First-principles data

crystal  case  functional  calculated E$_{gap}$ [eV]  observed
half-Heusler YPtSb  start: HSE06  GW (G0W0 from HSE06)  0.71  band gap 0.16 eV (high-temperature resistivity)